Calculated properties

[GGA-PBEsol] rhombohedral O3 Sc2 in R-3c (remark: without LO-TO splitting): highest zone-center phonon frequency = 638 cm-1; vs experiment: O3 Sc2 (Ia-3): highest zone-centre phonon 669 cm⁻¹ (powder, Raman)
[GGA-PBEsol] trigonal Hg2 Mg1 Te3 in P3m1: volume = 34.2 Å³/atom
[GGA-PBEsol] cubic C1 Ga1 Sc3 in Pm-3m: bulk modulus = 108 GPa
[MACE-MPA-0 (machine-learned potential)] trigonal Cr1 Hf1 N3 Ti1 in P3m1 (remark: not the ground state): elastic constant C44 = 122.6 GPa, Poisson's ratio (Hill average) = 0.296, longitudinal speed of sound in a polycrystal = 6.640 km/s, transverse speed of sound in a polycrystal = 3.573 km/s, elastic Debye temperature = 555.5 K
[GW (G0W0@PBE)] rhombohedral B1 Be2 F2 K1 O3 in R32: computed band gap = 9.27 eV; vs experiment: optical gap 8.43 eV (UV absorption edge)
[r²SCAN+D4] monoclinic As4 Ga5 P1 in Cm: mean electron effective mass = 0.07 m_e
[r²SCAN] orthorhombic Ba2 O9 Sr1 Ti3 in Cmmm, at 10 GPa: longest distance from Sr to its first shell of neighbours = 2.764 Å, change in volume = -4.790 %
[PBE+U] monoclinic F6 O2 Tl1 V3 in P2_1/c: net magnetic moment = 0.50 μB/atom
[LDA] ZrHf2TiS8 in C222, +2% uniaxial strain along [001]: energy relative to the unstrained cell = 2.448 meV/atom, uniaxial stress, positive in tension = 1.918 GPa
[LDA] rhombohedral P2 Pb1 Sn1 in R3m: formation energy = 0.16 eV/atom
[rev-vdW-DF2] rhombohedral Bi2 Ge1 I2 Sb2 in R-3m, -1.6% biaxial strain in the (0001) plane (remark: doubtful: the gap is so narrow that the bands may be inverted): mean electron effective mass = 0.09 m_e
[GGA-PBEsol] monoclinic O8 Rh1 Sr4 Ta1 in C2/m, +2.25% shear strain between [100] and [010]: energy relative to the unstrained cell = 1.308 meV/atom, shear stress = 1.347 GPa
[GGA-PBEsol] monoclinic In1 K1 P2 Te7 in C2: mean distance from the Te site to its first shell of neighbours = 2.521 Å
[GLLB-SC] cubic BaZrO3, +2.4% uniaxial strain along [111], other dimensions held (remark: doubtful): hole mass (harmonic mean over directions) = 1.453 m_e
[GGA-PBEsol] MgCdZnO3 in P3m1, -2% biaxial strain in the (11-20) plane (remark: without LO-TO splitting): highest zone-center phonon frequency = 541 cm-1
[LDA] monoclinic Ge1 Mg2 N4 Si1 in Pc, +4.5% shear strain between [100] and [010]: hole mass (harmonic mean over directions) = 1.666 m_e, energy relative to the unstrained cell = 5.338 meV/atom, shear stress = 3.431 GPa
[GGA-PBEsol] D022 NbAl3 in I4/mmm, +3.6% uniaxial strain along [001] (remark: without LO-TO splitting): highest zone-center phonon frequency = 361 cm-1
[HSEsol] tetragonal Cd1 Te3 Zn2 in I-4m2: computed smallest direct gap = 1.906 eV
[r²SCAN] SrAl2TiO6 in P4/mmm, on the lattice of SrAl2ZrO6: hole mass (harmonic mean over directions) = 0.673 m_e
[GGA-PBEsol] rock-salt LiCl in Fm-3m, +4.5% biaxial strain in the (110) plane (remark: doubtful): hole mass (harmonic mean over directions) = 1.100 m_e
[HSE] rhombohedral BiFeO3 (remark: not the ground state): net magnetic moment = 1.00 μB/atom; vs experiment: BiFeO3 (perovskite): saturation moment per atom 0.01 μB (in a saturating field, 5 K, weak ferromagnetism of canted antiferromagnet, epitaxial film, SQUID magnetometry)
[GGA-PBEsol] tetragonal Cr1 O5 P1 in P4/n, on the lattice of MoPO5: mean electron effective mass = 1.98 m_e
[rev-vdW-DF2] tetragonal Bi2 Co1 Ni1 O6 in P4mm, +2% uniaxial strain along [001]: density of states within about 0.2 eV of the Fermi level = 0.468 states/eV per atom, spin polarisation near the Fermi level = -40.77 %, largest spin moment on one atom = 0.740 μB, energy relative to the unstrained cell = 1.056 meV/atom, uniaxial stress, positive in tension = 1.591 GPa
[LDA] orthorhombic Cd1 Mg1 S1 Se1 in Pmm2: mean electron effective mass = 0.15 m_e
[GGA-PBE] δ-WN in P-6m2, on the lattice of WC (remark: without LO-TO splitting): highest zone-center phonon frequency = 452 cm-1
[r²SCAN+rVV10] ZrTiSi2 in Pmn21, at 7.5 GPa: density of states within about 0.2 eV of the Fermi level = 0.263 states/eV per atom
[r²SCAN] triclinic Ge1 Hf1 O8 Si2 in P-1, at 12 GPa: volume = 8.9 Å³/atom
[GGA-PBE] tetragonal Lu1 O4 Ta1 in P-4m2: volume = 11.3 Å³/atom; vs experiment: Lu1 O4 Ta1 (P2/c): volume 11.92 Å³/atom (diffraction)
[r²SCAN] tetragonal Ba1 Hf1 O6 Sr1 Ti1 in P4/nmm, -0.75% biaxial strain in the (001) plane: energy relative to the unstrained cell = 1.832 meV/atom, mean in-plane stress, positive in tension = -2.984 GPa
[PET-OMat-S (machine-learned potential)] trigonal In1 N2 Y1 in P-3m1 (remark: without LO-TO splitting): highest zone-center phonon frequency = 562 cm-1
[GGA-PBE] cubic Ag6 Mo1 in Fm-3m, -1.5% uniaxial strain along [111], other dimensions held: density of states within about 0.2 eV of the Fermi level = 0.470 states/eV per atom, spin polarisation near the Fermi level = -5.15 %, largest spin moment on one atom = 3.038 μB
[HSE] monoclinic S8 Sn1 Ti1 Zr2 in C2/m, C2/m order with 33% unlike pairs: computed band gap = 1.09 eV